DFT results

trigonal MgCdSSe (No. 156), (10-10) biaxial strain, ε = +2.4%; PBE; lattice constant c: 7.033 Å; density: 3.812 g/cm³; mean distance to the nearest neighbour: 2.569 Å; shortest distance from Cd to its first shell of neighbours: 2.599 Å; longest distance from Cd to its first shell of neighbours: 2.661 Å; strain normal to the (10-10) plane: -2.362 %
rhombohedral Ni3Fe (No. 166), -2% [11-20] uniaxial strain; PBEsol; lattice constant c: 24.26 Å; density: 9.211 g/cm³; mean distance to the nearest neighbour: 2.409 Å; shortest distance from Fe to its first shell of neighbours: 2.409 Å; longest distance from Fe to its first shell of neighbours: 2.466 Å; mean transverse strain: 0.575 %
tetragonal Ba2Zn3As2O2 (No. 139), (100) biaxial strain, ε = -1.5%; PBEsol; lattice constant c: 19.23 Å; density: 6.575 g/cm³; mean distance to the nearest neighbour: 2.407 Å; shortest distance from O to its first shell of neighbours: 2.044 Å; longest distance from O to its first shell of neighbours: 2.097 Å; strain normal to the (100) plane: 1.066 % [expt.: unstrained Ba2Zn3As2O2 (I4/mmm): c = 19.713 Å]
PbHgO2 (Pmma); PBE (remark: doubtful); lattice constant c: 5.553 Å
tetragonal InGaN2 (No. 115), -1% [100] uniaxial strain; PBE; lattice constant c: 4.872 Å; density: 6.410 g/cm³; mean distance to the nearest neighbour: 2.036 Å; shortest distance from N to its first shell of neighbours: 1.992 Å; longest distance from N to its first shell of neighbours: 2.164 Å; mean transverse strain: 0.267 %
tetragonal Lu2AsPO8 (No. 119), (100) biaxial strain, ε = -0.8%; PBEsol; lattice constant c: 6.005 Å; density: 6.921 g/cm³; mean distance to the nearest neighbour: 1.720 Å; shortest distance from Lu to its first shell of neighbours: 2.161 Å; longest distance from Lu to its first shell of neighbours: 2.365 Å; strain normal to the (100) plane: 0.430 %
tetragonal lead-tin yellow type I (No. 135), (100) biaxial strain, ε = -2.4%; PBE; lattice constant c: 6.325 Å; density: 7.816 g/cm³; mean distance to the nearest neighbour: 2.136 Å; shortest distance from Sn to its first shell of neighbours: 2.088 Å; longest distance from Sn to its first shell of neighbours: 2.119 Å; strain normal to the (100) plane: 3.219 % [expt.: unstrained Pb2SnO4 (Pb3O4 type, P42/mbc): a = 8.72, c = 6.3 Å]
tetragonal CaPbHfTiO6 (No. 82), (110) biaxial strain, ε = +1%; PBE; lattice constant c: 8.225 Å; density: 7.266 g/cm³; mean distance to the nearest neighbour: 2.099 Å; shortest distance from O to its first shell of neighbours: 1.962 Å; longest distance from O to its first shell of neighbours: 2.147 Å; strain normal to the (110) plane: -0.732 %
rhombohedral Li2Ni3Ga (No. 166), (10-10) biaxial strain, ε = -1%; PBEsol; lattice constant c: 11.54 Å; density: 5.758 g/cm³; mean distance to the nearest neighbour: 2.479 Å; shortest distance from Ga to its first shell of neighbours: 2.359 Å; longest distance from Ga to its first shell of neighbours: 2.363 Å; strain normal to the (10-10) plane: 0.748 %
alpha-tellurium dioxide, (100) biaxial strain, ε = -1.5%; PBEsol; lattice constant c: 7.336 Å; density: 6.212 g/cm³; mean distance to the nearest neighbour: 1.921 Å; shortest distance from O to its first shell of neighbours: 1.920 Å; longest distance from O to its first shell of neighbours: 2.134 Å; strain normal to the (100) plane: 1.602 % [expt.: unstrained TeO2 (paratellurite, P41212): a = 4.796, c = 7.626 Å (single crystal); unstrained TeO2 (α (paratellurite), P41212): density = 6 g/cm³ (single crystal)]
tetragonal lithium indium oxide (No. 141), (100) biaxial strain, ε = +2.4%; PBEsol; lattice constant c: 9.491 Å; density: 5.693 g/cm³; mean distance to the nearest neighbour: 2.145 Å; shortest distance from O to its first shell of neighbours: 2.142 Å; longest distance from O to its first shell of neighbours: 2.736 Å; strain normal to the (100) plane: -1.972 % [expt.: unstrained LiInO2 (tetragonal α-LiFeO2 structure, I41/amd): a = 4.3, c = 9.32 Å]
scheelite hafnium germanate, +1.5% [110] uniaxial strain; PBE; lattice constant c: 10.60 Å; density: 8.154 g/cm³; mean distance to the nearest neighbour: 1.855 Å; shortest distance from Hf to its first shell of neighbours: 2.136 Å; longest distance from Hf to its first shell of neighbours: 2.280 Å; mean transverse strain: -0.500 % [expt.: unstrained HfGeO4 (scheelite, I41/a): c = 10.5 Å (X-ray diffraction)]
tetragonal InAgTe2 (No. 113), (100) biaxial strain, ε = +4.5%; r2SCAN; lattice constant c: 4.572 Å; density: 6.597 g/cm³; mean distance to the nearest neighbour: 2.863 Å; shortest distance from In to its first shell of neighbours: 3.001 Å; longest distance from In to its first shell of neighbours: 3.139 Å; strain normal to the (100) plane: -5.234 % [expt.: unstrained InAgTe2 (chalcopyrite, I-42d): density = 6.05 g/cm³ (298 K)]
hcp Hf (P63/mmc), +0.75% biaxial strain in the (10-10) plane; PBEsol; lattice constant c: 5.027 Å; density: 13.63 g/cm³; mean distance to the nearest neighbour: 3.105 Å; shortest distance from Hf to its first shell of neighbours: 3.105 Å; longest distance from Hf to its first shell of neighbours: 3.180 Å; strain normal to the (10-10) plane: -0.522 % [expt.: unstrained Hf (hcp, P63/mmc): density = 13.09 g/cm³ (293 K); unstrained Hf (hexagonal, P63/mmc): a = 3.188, c = 5.042 Å (293 K)]
rhombohedral InPO3 (No. 160), +1.5% [11-20] uniaxial strain; rev-vdW-DF2; lattice constant c: 6.779 Å; density: 5.353 g/cm³; mean distance to the nearest neighbour: 1.681 Å; shortest distance from P to its first shell of neighbours: 1.541 Å; longest distance from P to its first shell of neighbours: 1.544 Å; mean transverse strain: -0.319 %
tetragonal MoFeGa2Ge2 (No. 115), -1.6% [100] uniaxial strain; LDA; lattice constant c: 5.784 Å; density: 7.992 g/cm³; mean distance to the nearest neighbour: 2.486 Å; shortest distance from Fe to its first shell of neighbours: 2.527 Å; longest distance from Fe to its first shell of neighbours: 2.800 Å; mean transverse strain: 0.617 %
WC-type molybdenum mononitride (No. 187), (10-10) biaxial strain, ε = -3%; PBEsol; lattice constant c: 2.741 Å; density: 9.592 g/cm³; mean distance to the nearest neighbour: 2.123 Å; shortest distance from N to its first shell of neighbours: 2.123 Å; longest distance from N to its first shell of neighbours: 2.157 Å; strain normal to the (10-10) plane: 2.199 % [expt.: unstrained MoN (Bh (WC type), P-6m2): a = 2.86, c = 2.8 Å; unstrained MoN (hexagonal): density = 9.18 g/cm³ (theoretical density)]
tetragonal WCrO6 (No. 99); PBE (remark: doubtful); lattice constant c: 4.342 Å
rhombohedral KLiNb2O6 (No. 160), (0001) biaxial strain, ε = -1.6%; r2SCAN (remark: doubtful); lattice constant c: 16.34 Å; longest distance from O to its first shell of neighbours: 1.819 Å
hexagonal Li6CTe (No. 187); r2SCAN (remark: doubtful); lattice constant c: 7.735 Å; mean distance from the Te site to its 11 nearest neighbours: 2.852 Å
trigonal MgCd2ZnO4 (No. 156), (10-10) biaxial strain, ε = +2.4%; PBEsol; lattice constant c: 11.47 Å; density: 5.537 g/cm³; mean distance to the nearest neighbour: 2.053 Å; shortest distance from Mg to its first shell of neighbours: 1.987 Å; longest distance from Mg to its first shell of neighbours: 2.046 Å; strain normal to the (10-10) plane: -3.044 %
Cd2InGaO5 (P63/mmc), +0.8% biaxial strain in the (10-10) plane; PBE; lattice constant c: 24.45 Å; density: 6.344 g/cm³; mean distance to the nearest neighbour: 2.110 Å; shortest distance from O to its first shell of neighbours: 1.969 Å; longest distance from O to its first shell of neighbours: 2.275 Å; strain normal to the (10-10) plane: -0.994 %
orthorhombic Pb2SbVO6 (No. 38); PBE (remark: doubtful); lattice constant c: 8.123 Å
L10 PtZn (No. 123); PBE (remark: doubtful); lattice constant c: 3.539 Å [expt.: a = 2.864, c = 3.51 Å (diffraction)]